Calculated properties

Co4GeSi3 [P21], at 7.5 GPa by GFN1-xTB (tight binding) => volume 11.2 Å³ per atom
In$_3$Ga$_4$AlN$_8$ [Pm] by GGA-PBE => volume 13.1 Å³ per atom
Mn$_2$PtPd$_2$Ni$_3$ [Pmm2] by PET-OMat-S (machine-learned potential) => volume 13.2 Å³ per atom
monoclinic TaCrTe4 [P2/m, No. 10], -2% [010] uniaxial strain by rev-vdW-DF2 => volume 26.5 Å³ per atom
Co2NiIn [I4/mmm], +1.2% biaxial strain in the (001) plane by rVV10 => volume 13.5 Å³ per atom
RbV$_3$P$_5$O$_{19}$ [P1] by PBE+U => volume 14.5 Å³ per atom
ScPb$_2$TaO$_6$ [Amm2] by WC => volume 13.5 Å³ per atom
MoRu$_3$ [P6$_3$/mmc], -1.5% biaxial strain in the (0001) plane by SevenNet-l3i5 (machine-learned potential) => volume 14.1 Å³ per atom
Ba2LaIrO6 [R-3] by GGA-PBE => volume 16.1 Å³ per atom
MnCoPtNi [Pmmm], +1.5% biaxial strain in the (001) plane by SevenNet-0 (machine-learned potential) => volume 12.7 Å³ per atom
Pb$_2$ZrRuO$_6$ [P4/mmm] by MACE-MPA-0 (machine-learned potential) => volume 14.0 Å³ per atom
TlGaTi$_2$S$_6$ [Pmm2], -0.8% biaxial strain in the (001) plane by GGA-PBEsol (remark: doubtful) => volume 23.1 Å³ per atom
LuNi$_2$B$_2$C [I4/mmm] by r²SCAN => volume 10.4 Å³ per atom
Li$_2$Al$_2$SiGe$_3$O$_{12}$ [P1], -1.6% uniaxial strain along [100] by GGA-PBE => volume 10.7 Å³ per atom
Zr$_2$Nb$_3$N$_5$ [R-3m] by r²SCAN => volume 11.2 Å³ per atom
NiTaP$_2$ [Pnma] by GGA-PBE => volume 13.8 Å³ per atom
Pb5Ge3O8 [Cm], at 1 GPa by rev-vdW-DF2 => volume 16.8 Å³ per atom
Mg$_{10}$GeBi [C2] by LDA => volume 21.6 Å³ per atom
B2 LaMg [Pm-3m] by GGA-PBE => volume 31.1 Å³ per atom; vs measured: volume = 31.29 Å³/atom (diffraction)
Pb5C3Ge2 [P3m1], at 0.5 GPa by r²SCAN => volume 23.6 Å³ per atom
CuTaS3 [Pnma], -1.5% uniaxial strain along [001] by PET-MAD-S 1.6+D3(BJ) (machine-learned potential) => volume 19.2 Å³ per atom; vs measured: unstrained CuTaS3 (Pnma): volume = 19.80 Å³/atom (diffraction)
Mg$_2$TiSiO$_6$ [Cm] by r²SCAN => volume 10.8 Å³ per atom
Cs$_3$NbAl$_2$B$_3$ [P-62m] by PET-OMat-S (machine-learned potential) => volume 26.1 Å³ per atom
ZrTi$_2$ [I4/mmm] by GGA-PBEsol => volume 18.4 Å³ per atom
ordered Na$_{0.5}$Li$_{2.5}$Bi [P3m1] by PET-OMat-S+D3(BJ) (machine-learned potential) => volume 21.1 Å³ per atom
HfWO$_5$ [I4mm], at 8 GPa by r²SCAN => volume 18.1 Å³ per atom
Ge$_2$Si [I4/mmm] by GGA-PBE => volume 18.7 Å³ per atom
TiV$_2$W$_3$N$_6$ [Imm2], +3% uniaxial strain along [001] by MACE-MPA-0 (machine-learned potential) => volume 9.6 Å³ per atom
Mo$_2$Cr$_2$CN$_3$ [P-3m1] by GGA-PBEsol => volume 9.0 Å³ per atom
PbGe$_9$ [Imm2] by LDA => volume 24.4 Å³ per atom
Lu$_2$AlAs$_3$ [P-6m2] by PET-OMat-S (machine-learned potential) => volume 22.2 Å³ per atom
La2ZrN2S2 [P-6m2] by r²SCAN => volume 20.6 Å³ per atom